Calculated properties

Zr4In2N (space group I41/amd, tetragonal) by r²SCAN → modulus of rigidity 57 GPa, tensile modulus 148 GPa
Ta4BTe8 (space group Pbam, orthorhombic) by r²SCAN → V/N 27.7 Å³/atom [observed: volume 25.30 Å³/atom (diffraction)]
MgHg3Se4 (space group P-43m) by r2SCAN+rVV10 → crystallographic density Dx 6.93 g/cm³, formation energy ΔEcp relative to the most competing phases 37 meV atom⁻¹, energy of cohesion 2.38 eV/atom
strontium metaniobate (space group Fm-3m, cubic) by G₀W₀@r2SCAN → quasi-particle gap from single-shot GW 2.92 eV [observed: SrNb2O6 (P21/c): band gap 4.18 eV (powder, UV-vis diffuse reflectance absorption edge)]
Hf2NbC2 (space group C2/c, monoclinic), strontium dissolved at low concentration by r²SCAN → Sr solution enthalpy 3.55 eV, heat of solution of strontium at its solubility limit 3.55 eV, lattice volume change per dissolved strontium atom 8.8 Å3
Sn3As2Te2S4 (space group R-3m, rhombohedral) by r2SCAN+rVV10 → V/N 24.8 Å³/atom
Ag4TiIr3(SO4)8 (space group P-1, triclinic) by r2SCANh → formation energy -1.27 eV/atom
TiV2C (space group Cmcm, orthorhombic), phosphorus dissolved at low concentration by r²SCAN → enthalpy of solution of P substituting for C -2.76 eV, enthalpy of solution of P substituting for C at the solubility limit 0.42 eV, volume change per P atom substituting for C 8.8 Å3